crystal & space group & system & functional & remark & formation energy [eV/atom] & lab value \\
\hline
Ti2VSSe5 & P3m1 & - & r²SCAN+D3(BJ) & - & -1.18 & - \\
Sn4SSe2Te & R3m & - & r2SCAN & - & -0.37 & - \\
O10Sr4Zr3 & I4/mmm, #139 & - & LDA & doubtful: it includes the strain energy of another functional's geometry & -3.70 & - \\
Ge2MgS2Te & P-3m1, #164 & - & r2SCAN & - & -0.51 & - \\
AuBiRb2 & Cmcm, #63 & - & WC & - & -0.41 & - \\
S2Si & C2/m, #12 & - & RPA@r²SCAN & - & -0.63 & S2Si (Ibam): formation enthalpy -250 kJ/mol, or -0.88 eV/atom (298 K, thermochemical tables) \\
ordered Ge0.5Sn0.5TaC & I-4m2, #119 & - & r2SCAN & doubtful: it includes the strain energy of another functional's geometry & 0.65 & - \\
CuTe2Y & P-3m1, #164 & - & PBEsol & - & -0.84 & - \\
HfO6Pb2Sr & F-43m, #216 & - & AM05 & - & -2.01 & - \\
As4LaS4Sc3 & Pm, #6 & - & PBEsol & - & -1.39 & - \\
ordered In0.625Al0.375P0.5Sb0.5 & R3m, #160 & - & PET-OMat-S+D3(BJ) (machine-learned potential) & - & -0.11 & - \\
ordered RhAl0.625Ga0.375 & P1, #1 & P1 ordering, 50% unlike pairs & PBEsol & - & -0.82 & - \\
O2PbS2SrZn2 & P3m1, #156 & - & rev-vdW-DF2 & - & -1.53 & - \\
In2Ti5 & C2/m, #12 & - & RPA@r²SCAN & - & -0.16 & - \\
Cl6CsRe & R-3m, #166 & - & MACE-MPA-0 (machine-learned potential) & - & -1.16 & - \\
Ag3F7Zn2 & I4/mmm, #139 & - & revTPSS & doubtful: it includes the strain energy of another functional's geometry & -1.50 & - \\